Ba4 Cd1 Zn1 [Cmmm], ε_biax = -3% in the (001) plane / r²SCAN+SOC / calculated VBM–CBM gap 0.00 eV
InGa4AlSb6 [P3m1], -4.5% uniaxial strain along [11-20] / AM05 / strain energy per atom 14.78 meV atom⁻¹ / uniaxial stress (tension positive) -3.654 GPa
Ni1 Pt3 [Pmmm] / PBEsol+SOC / mean density of states in a window of roughly ±0.2 eV centred on EF 1.741 states/eV per atom / maximum site-projected spin moment 0.542 Bohr magnetons / maximum magnitude of the site-projected orbital moment 0.041 Bohr magnetons
Cu1 K4 O2 Rb1 S1 [P4/mmm] / vdW-DF-cx / average volume per atom 27.1 Å³/atom
Ge3 Se4 [Pbam] / DFT (PBEsol) / average volume per atom 23.6 Å³/atom
TiNbZn2 [P4/mmm], +1% uniaxial strain along [100] / PET-MAD-S 1.6 (machine-learned potential) (remark: without LO-TO splitting) / top zone-centre optical mode 291 1/cm
Sc2AlN3 [I4/mmm], at 3 GPa / r2SCAN meta-GGA / average volume per atom 10.4 Å³/atom
As2 Ca3 P1 [P6̄2m] / DFT-LDA / average volume per atom 24.0 Å³/atom
Cu2HOCl [P4mm] / HSE06+D3(BJ) / formation energy from the elements -0.53 eV atom⁻¹
Ba2 O5 Rb1 Ta1 [Immm], ε_biax = +1.6% in the (010) plane / r2SCAN meta-GGA / average volume per atom 18.1 Å³/atom
AgAlCl3Br [P1], on the lattice of AgGaCl3Br / r2SCAN meta-GGA / minimum optical phonon frequency ω_min at the Γ point (imaginary modes negative) 26.61 1/cm / mean high-frequency relative permittivity 2.719 / zero-frequency electronic refractive index (directional average) 1.649
Al3 N8 Sc5 [Immm] / r2SCAN meta-GGA / calculated direct band gap 0.867 eV
Be1 Cd1 Se1 Te1 [Pmm2], +1.5% [001] uniaxial strain, lateral dimensions fixed / GLLB-SC / calculated direct band gap 1.771 eV
Al1 Ga2 Ti1 [I4̄m2] / DFT (PBEsol) (remark: without LO-TO splitting) / top zone-centre optical mode 297 1/cm
Cu2 Ru1 W1 [I4/mmm] / DFT-LDA / average volume per atom 12.7 Å³/atom
zinc-blende GaP [F-43m] / PET-MAD-S 1.6 (machine-learned potential) / average volume per atom 20.2 Å³/atom; vs experimental value: volume 20.24 Å³/atom (diffraction)
S1 Se3 Te4 W4 [Pm] / r²SCAN+rVV10 / formation energy from the elements -0.35 eV atom⁻¹
HgBe2S2Se [R3m] / PET-OMAD-S (machine-learned potential) / minimum optical phonon frequency ω_min at the Γ point (imaginary modes negative) 39.74 1/cm
Cs5 Cu1 O2 Te1 [P4/mmm], at 1 GPa / r2SCAN meta-GGA / average volume per atom 36.1 Å³/atom
Cd1 Li1 Na1 O2 [C2/m] / HSEsol / bulk modulus B0 58 GPa
P2 Pd1 [C2/c] / r2SCAN meta-GGA / bulk modulus B0 122 GPa
Ag2 Sc1 Zn3 [P6/mmm], at the lattice parameters of ScPd₂Zn₃ / HSE06 hybrid DFT / mean density of states in a window of roughly ±0.2 eV centred on EF 0.361 states/eV per atom
Ba4 Cl4 I1 Sb1 [Cm] / PBEsol0+SOC / calculated VBM–CBM gap 2.79 eV
Au1 La1 O2 [R3̄m] / r²SCAN+D4 (remark: doubtful: it includes the strain energy of another functional's geometry) / formation energy from the elements -2.39 eV atom⁻¹